optPBE-vdW gives Ag2In (space group Immm) a volume of 20 Å³/atom. PBEsol gives Cd4MgSe3Te2 (space group R3m, #160) a conduction-band effective mass of 0.07 m0. r2SCAN predicts that L12 TiPd3 (space group Pm-3m) (+3% uniaxial strain along [111]) has a volume of 15 Å³/atom. In experiments on unstrained TiPd3 (Pm-3m), the volume is 13.94 Å³/atom (diffraction). r2SCAN gives Ga2ScYN4 (space group P4mm, #99) a heat of formation of -1.0 eV atom⁻¹.